DFT results

According to LAK, a two-dimensional structure of α-tin selenide (4-layer slab) (remark: doubtful) has a harmonic mean of the directional hole effective masses of 0.261 m₀.

According to PBEsol, Al substituting for Cd (next to 1 S and 3 Se) in Cd4 S2 Se1 Te1 (R3m) (dopant: Al, 25%) has a calculated occupied-unoccupied gap of 0.000 eV.

According to PBE, titanium dioxide(B) (C2/m) has a smallest interatomic separation of 1.773 angstrom.

According to r²SCAN, Ni substituting for Zn in MgZnO2 (R3m) (1 in 7) has a net spin magnetic moment per cell of 2 μB and a maximum local spin moment of 1.675 μB.

At the rVV10 level, a two-dimensional structure of Sn1 Ta1 Te4 (P2/m) (2-layer slab) shows an average nearest-neighbour interatomic distance of 2.850 angstrom, an out-of-plane distance between the outermost atoms of 10.15 angstrom and an average layer-to-layer distance of 6.589 angstrom.

At the AM05 level, the (001) surface of monoclinic hafnium oxide (P2₁/c) (10.3 Å thick layer) (remark: doubtful: it includes the strain energy of another functional's geometry) shows an E_surf of 1.6 J/m2.

At the PBE level, the (110) surface of MnIrB4 (Pmm2) (9.7 Å film) (remark: doubtful) shows a work function Φ of 5.2 eV.

According to PBE, CaCd5O6 (C2/m) has an a-axis length of 17.54 angstrom, a unit cell dimension b of 3.401 angstrom and a lattice constant c of 5.857 angstrom.

According to vdW-DF-cx, a sheet of Hf3S4Se2 (Cm) (1 layer) (remark: doubtful) has an electron affinity of 5.1 eV.

According to SevenNet-0 (machine-learned potential), the (010) surface of orthorhombic zinc monoantimonide (11.7 Å thick layer) has an E_surf of 0.3 J/m2.

According to PBE, ordered Si₁.₅Ge₀.₅C (C2) has a heat of formation of 0.2 eV/atom.

According to PBE, ordered Ta₀.₈Nb₀.₂C (C2/m) has an a-axis length of 10.51 angstrom, a unit cell dimension b of 3.164 angstrom, a lattice constant c of 7.758 angstrom, a mass density of 12.97 g/cm³, an average nearest-neighbour interatomic distance of 2.227 angstrom and a β (conventional cell) of 119.5 deg.

According to HSEsol, the (100) surface of Si2 Sn1 (I4₁/amd) (H-terminated 6.1 Å slab) has a calculated Eg (direct) of 1.522 eV.

According to r²SCAN, a neutral Sr vacancy in strontium digallide (P6/mmm) (24-atom simulation cell, Ga-rich chemical potentials) (remark: doubtful) has an energy of formation of 1.7 eV.

At the r²SCAN level, a neutral Si-on-Sn antisite defect in Ge7 Si5 Sn2 (Imm2) (relative to the pure elements, supercell of 28 atoms) (remark: doubtful: it includes the strain energy of another functional's geometry) shows an energy of formation of -0.1 eV.

According to HSE06@PBE, the (010) surface of orthorhombic zinc germanium nitride (Pna2₁) (9.7 Å thick layer) has a calculated E_gap of 2.8 eV. In the lab, bulk ZnGeN2 (Pna21) shows a band gap of 3.2 eV (powder, diffuse reflectance at room temperature).

According to PET-OMAD-S (machine-learned potential), a neutral Ag-on-La antisite defect in Ag2 La1 (Fd3̄m) (24-atom simulation cell, Ag-rich chemical potentials) has an energy of formation of 0.0 eV.

At the PBE level, the (112̄0) surface of As1 Ga1 In1 N1 (P3m1) (5.7 Å thick layer) shows an ionisation energy of 5.1 eV.

According to HSE06, Ge1 O7 Sc2 Si1 (Cm) has a calculated E_gap of 6.4 eV.

According to r²SCAN, L12 AlCu₃ has an atomic volume of 12 Å^3/atom.

According to revPBE, the (001) surface of orthorhombic NiGe (Pnma) (11.5 Å film) has a mean density of states in a window of roughly ±0.2 eV centred on EF of 0.458 states/eV per atom.

According to PBE, N8 Si3 Zr3 (R3̄m) has a mean density of states in a window of roughly ±0.4 eV centred on EF of 0.080 states/eV per atom.

According to PBE, Ge2 Hf1 O8 Zr1 (I4̄) has a calculated largest gap near EF of 4.052 eV and a calculated occupied-unoccupied gap of 4.052 eV.

At the PBE level, the (100) surface of Ge1 Ni1 Pt1 Si1 (Pmn2₁) (3.5 Å thick layer) shows an E_surf of 1.1 J/m2.